Computed values

DFT-HSE06 run on K6H4ClF (C2/m) finished: computed band-gap energy = 4.61 eV
mBJ run on ZrP2O6F2 (P-3m1) finished: computed band-gap energy = 5.41 eV
Vashishta (force field) run on silica (Ama2), at 16 GPa finished: volume per atom = 10.4 Å³ per atom; vs measured: SiO2 (P3221) at ambient pressure: volume 12.56 Å³/atom (diffraction)
PET-OMat-S (machine-learned potential) run on RhAg6 (I4/mmm) finished: frequency of the lowest Γ-point optical mode (negative values denote imaginary frequencies) = 42.79 cm^-1